Simulation summary

[r2SCAN+rVV10//rev-vdW-DF2] SiH₂Cl₂* → SiHCl₂* + H* on Si-terminated C54-TiSi₂(111) with 10.3 Cl/nm² preadsorbed, 1.36 nm² surface supercell (remark: not checked against measurements; the surface itself rearranges; the layer rearranges into a lower form than its reference; an adsorbed state may be short-lived; the layer rearranges into a higher form than its reference, and a lower one may exist; the layer has a lower arrangement that the search missed; may include a further rebuilding of the surface): reaction energy relative to isolated adsorbed species, without coadsorbate interactions = -0.22 eV
[optB88-vdW//r2SCAN+rVV10] clean (111) facet of Cu, RuO4 adsorbed on a full inhibitor layer of hexanethiol (bound by HexSH → C6H13S* + ½ H2; 6.1 per nm²), less one molecule per cell,, 1.48 nm² surface unit cell (remark: not checked against measurements): adsorption energy of the intact molecule, negative when bound = -2.54 eV
[rev-vdW-DF2//r2SCAN+rVV10] adsorbate-free Si(001)-(2×1) strained biaxially by −3.0% in the surface plane, reaction Ge (adatom) + Si (top layer) → Ge (top layer) + Si (adatom) (an adatom's exchange into the top layer), surface cell area 2.22 nm² (remark: not checked against measurements): reaction energy, E(products) − E(reactants) = 0.33 eV, ΔE to the best-site product found = 0.08 eV
[hybrid DFT (HSE06)] an O vacancy near the interface of amorphous SiO2 on amorphous InGaZnO4, 3.2 Å into the amorphous SiO2 from interface 1, at a site bonded to 2 Si, Fermi level at the VBM of amorphous InGaZnO4, against O2 molecules (remark: one site in one model; not checked against measurements): E^f (q = +1) = 4.18 eV, E^f (q = 0) = 5.24 eV
[rev-vdW-DF2] atomic Al adsorbed on Al/Sc-terminated Al3Sc(111) precovered with 13.8 Al per nm², 1.16 nm² cell: shortest bond between an Al atom of the adsorbate and an Al atom of the surface = 2.60 Å
[DFT (r2SCAN)] a-InGaO (In:Ga = 1:1), O atom (bonded to 3 In and 1 Ga; 2.70 Å from the defect) at an O vacancy (charge 0; the missing O was bonded to 3 In and 1 Ga; nearest metals Ga at 1.7 Å, In at 2.0 Å, In at 2.5 Å, In at 2.7 Å and In at 3.2 Å) (remark: such values missed their lab check; a learned potential made the glass; it may ionize in a larger cell; the sign means little, as η is near 1): NQCC C_Q for ¹⁷O = 1.84 MHz, asymmetry parameter η of the electric field gradient tensor = 0.96
[RPBE + dilute-defect thermodynamics with r2SCAN vibrations] niobium disilicide (NbSi₂) [P6₂22], niobium vacancy (remark: the same calculation in r2SCAN missed its lab check on diffusion in compounds): log10 of the equilibrium defect concentration per lattice site at 400 °C in the stoichiometric crystal = -16.0, lg cd at thermal equilibrium, 400 °C, +0.2 at.% Nb off stoichiometry, cd per lattice site = -29.2, lg cd at thermal equilibrium, 400 °C, +0.2 at.% Si off stoichiometry, cd per lattice site = -3.6
[harmonic transition-state theory on r2SCAN+rVV10//rev-vdW-DF2] bond-breaking step that turns adsorbed CHC into adsorbed C2 plus hydrogen adatom on Al/Rh-terminated RhAl(110) (remark: the same calculation in rev-vdW-DF2 missed its lab check on barriers): log₁₀ of the forward rate constant kf (s⁻¹) at 200 °C = 1.7, log₁₀ of the forward rate constant kf (s⁻¹) at 300 °C = 3.7, log₁₀ of the forward rate constant kf (s⁻¹) at 400 °C = 5.1, 300 °C reverse rate constant per site at unit coverages, log10(k/s⁻¹) = 3.5
[PBEsol ΔSCF on r2SCAN+rVV10 geometries] amorphous Al₂O₃ with 7.2 OH groups/nm², O atom (in CHO2; bonded to C, and to Al of the surface) of reacted HCOOH (split into CHO2 (on Al) and H (on O)), surface coverage 0.90 nm⁻² (remark: one small patch, and a learned potential made the glass; the surface is metastable, as it has a lower form; other products may be lower): O 1s XPS binding energy referred to the vacuum level of the surface before adsorption and calibrated to a single measured peak = 537.79 eV, XPS chemical shift of O 1s from the substrate component = 1.74 eV
[CCSD(T)//ωB97X-D3(BJ)] the gas-phase ion-pair formation e⁻ + HfCl3(NH2) → HfCl3⁺ + NH2⁻ + e⁻ (remark: not checked against measurements): thermochemical onset at 0 K = 11.70 eV
[hybrid DFT (HSE06)] HfO₂ in the polar orthorhombic Pca2_1 structure with Mo replacing 6.25% of the cations and 3.12% of the cation sites left empty for charge compensation, mechanically free, single Hf₂₉Mo₂O₆₄ SQS, monodomain, long axis as 1, polarization as 3, sign of P taken from the fluorite reference (remark: not checked against measurements): elastic stiffness coefficient c11 (Voigt notation) = 262 GPa, elastic stiffness coefficient c22 (Voigt notation) = 348 GPa, elastic stiffness coefficient c33 (Voigt notation) = 352 GPa, elastic stiffness coefficient c23 (Voigt notation) = 102 GPa, elastic stiffness coefficient c13 (Voigt notation) = 63 GPa, elastic stiffness coefficient c12 (Voigt notation) = 86 GPa
[B2GP-PLYP-D3(BJ)//ωB97X-D3(BJ)] gas-phase dissociative ionization e⁻ + Ta(NtBu)H → TaH + NtBu⁺ (rearranged) + 2 e⁻ (remark: not checked against measurements; a ground state's spin is unsure; lacks the spin-orbit correction): thermochemical onset at 0 K = 12.48 eV
[r2SCAN-D4//ωB97X-D3(BJ)] gaseous Si2H5Cl, name: chlorodisilane (remark: this method's mean absolute error is over its lab check's limit): vertical ionization energy = 10.09 eV, EA_ad = 0.35 eV
[LAK] Zr2SbP [P63/mmc], r2SCAN structure: ⟨vF⟩ = 4.95 ×10⁵ m/s
[DFT (r2SCAN)] a-InZnO (In:Zn = 2:1), In atom (neighbours O at 2.02, 2.08, 2.16 and 2.18 Å; H at 1.85 Å; nearest metal In at 3.17 Å; 1.85 Å from the defect) at an O vacancy holding one H (charge -1; as H on metal; the missing O was bonded to 3 In; nearest metals In at 1.5 Å, In at 2.1 Å, In at 2.4 Å, Zn at 2.4 Å and In at 3.6 Å) (remark: such values missed their lab check, which had only other elements; a learned potential made the glass; it may ionize in a larger cell; metals trap two of the electrons, and in HSE06 such forms are almost never as stable as charge +1; includes a lasting rearrangement of the glass): C_Q(¹¹⁵In) = 221 MHz, asymmetry parameter η of the electric field gradient tensor = 0.70
[DFT (r2SCAN)] amorphous InGaZnO4, In atom (bonded to 6 O; 2.65 Å from the defect) at interstitial H (charge +1; as a hydroxyl; nearest metals In at 2.4 Å, In at 2.7 Å, Zn at 2.8 Å, Ga at 2.8 Å and In at 2.9 Å) (remark: not checked against measurements; a learned potential made the glass; without the cell's charged background, about 0.2 eV higher per unit of positive charge; with the core hole its sign may differ): initial-state In 1s binding energy relative to the average for indium in the defect-free film = -0.43 eV, In 1s BE shift (initial state only, same atom, defective minus pristine) = 0.13 eV
[rev-vdW-DF2 on r2SCAN+rVV10 geometries] single Sn atom on freestanding pristine monolayer 1T-PtS₂ (remark: not checked against measurements): ΔE‡ for passage through the sheet from the most stable site = 2.86 eV
[DFT (r2SCAN)] diruthenium phosphide (Ru₂P) [Pnma], cell setting with b < a < c: unit cell dimension a = 5.852 Å, length of lattice vector b = 3.861 Å, c-axis lattice parameter = 6.978 Å; vs lab value: a = 5.902, b = 3.859, c = 6.896 Å (diffraction, on the paper's own axes)
[r2SCAN+rVV10] pristine (100) surface of TiN, RuO4 adsorbed on a full inhibitor layer of ethanol (bound by EtOH → C2H5O* + ½ H2; 6.7 per nm²), less one molecule per cell,, 1.78 nm² surface unit cell (remark: not checked against measurements): adsorption energy of the intact molecule, negative when bound = -6.67 eV
[hybrid DFT (HSE06)] wurtzite AlN [P63mc], Si on N's site, net spin 1 μB at charge 0 and 0 μB at charge -1: acceptor level (0/-) above Ev = 2.93 eV, acceptor level (0/-) below Ec = 2.66 eV
[ωB97M-V//ωB97X-D3(BJ)] gas-phase dissociative ionization e⁻ + SbHMe → SbMe + H⁺ + 2 e⁻ (remark: not checked against measurements): thermochemical onset at 0 K = 16.08 eV
[hybrid DFT (HSE06)] NiYGe [Pnma], after r2SCAN structural relaxation, unit cell with b < a < c: product of bulk resistivity and electron mean free path for current along a, with constant mean free path = 19.0 ×10⁻¹⁶ Ω m², ρλ along the b axis at constant λ = 11.1 ×10⁻¹⁶ Ω m², (ρ₀λ)_c, constant mean free path = 22.0 ×10⁻¹⁶ Ω m², ρ0λ from the directionally averaged conductivity in the constant-mean-free-path approximation = 15.9 ×10⁻¹⁶ Ω m²
[ωB97X-D3(BJ)] gaseous GeF3Br, name: bromotrifluorogermane: ZPVE = 0.229 eV, minimum harmonic frequency ω_min = 153 cm⁻¹, highest harmonic vibrational frequency = 777 cm⁻¹
[RPBE//rev-vdW-DF2] OH adlayer on Al-terminated Al₃Ta(110), 1.4 nm² surface supercell (remark: not checked against measurements; the surface itself rearranges; may be far too high, as forms that rebuild the surface were set aside): adlayer formation energy per adsorbate at 12.9/nm², with gaseous H₂O and H₂ as reference states = -1.01 eV
[PBEsol ΔSCF on r2SCAN+rVV10 geometries] fluorinated monoclinic HfO₂(-111) surface (18.3 F/nm²), surface Hf atom (bonded to 5 F and 3 O; 2.1 Å below the adsorbate-free surface's top heavy atom) beside reacted HfI4 (split into HfI3 (on F) and I (on Hf)), surface coverage 0.76 nm⁻² (remark: its lab check passed, but had no case like this; the surface is metastable, as it has a lower form; other products may be lower; less sure for a transition metal in a compound): XPS chemical shift of Hf 4f7/2 from the substrate component = 0.39 eV
[DFT (r2SCAN)] cobalt aluminide (CoAl) [Pm-3m], (111) facet, asymmetric 16.3 Å slab cleaved across an interlayer gap of 0.81 Å to expose aluminum and cobalt faces, positions optimized in the 1×1 cell, cobalt face, Co atom nearest the vacuum (remark: r2SCAN probably overstates the clean faces' magnetism): outward relaxation relative to the bulk-terminated position = -0.12 Å, lateral displacement relative to the bulk-terminated position = 0.00 Å, q_Bader = -1.04 e, shortest cobalt-aluminum distance = 2.363 Å, local magnetic moment = 1.67 μ_B
[ωB97M-V/SMD//B3LYP-D4 with no outer waters] MoF₃(OH)₂(H₂O)⁻ (aq), distorted octahedral, triplet: minimum Mo–F Wiberg bond order = 0.46, maximum Mo–F Wiberg bond index = 0.53, lowest Mo–OH Wiberg bond index = 0.79, highest Wiberg bond index (WBI) between Mo and a hydroxide ligand = 0.86, Mo–O(H2O) WBI = 0.22
[r2SCAN-D4//ωB97X-D3(BJ)] gas-phase dissociation FeCp(SiH3)(CO)2 → FeCp(SiH3)(CO) + CO (remark: not checked against measurements; the double hybrid and the other functionals disagree): BDE(0 K) = 2.37 eV
[harmonic transition-state theory on r2SCAN+rVV10//rev-vdW-DF2] the reaction NH3* → NH2* + H* on N-terminated ε-TaN(10-11) (remark: the same calculation in rev-vdW-DF2 missed its lab check on barriers): log₁₀ of the forward rate constant kf (s⁻¹) at 200 °C = 4.9, log₁₀ of the forward rate constant kf (s⁻¹) at 300 °C = 6.1, log₁₀ of the forward rate constant kf (s⁻¹) at 400 °C = 7.0, 300 °C reverse rate constant per site at unit coverages, log10(k/s⁻¹) = -5.3, common logarithm of the reaction probability per molecule striking the surface from the gas at 300 °C = 0.0
[PBE0-D3(BJ)//ωB97X-D3(BJ)] gas-phase ion-pair dissociation e⁻ + CH₂FCF₃ → CH₂FCF₂⁺ + F⁻ + e⁻, parent molecule: 1,1,1,2-tetrafluoroethane (remark: not checked against measurements): thermochemical onset at 0 K = 10.31 eV
[DFT (r2SCAN)] NiAl₃ [Pnma], exchange of a host Al atom with a neighboring Al vacancy, Al(8d) → equivalent site, jump distance 2.83 Å, fractional jump vector (0, -0.39, 0) (remark: not checked against measurements): saddle-point energy relative to the initial state = 0.89 eV
[rev-vdW-DF2//r2SCAN+rVV10] In₂O₃(111) (bixbyite, Ia-3, fluorinated surface, 3.4 F/nm²), reaction In(CH3)* + F* + CH4(g) → In(CH3)2* + HF(g) at a top In atom (originally bonded to 3 O and 3 F), surface unit cell of 1.78 nm² (remark: not checked against measurements; a state may be metastable): ligand uptake energy (negative = exothermic) = 2.79 eV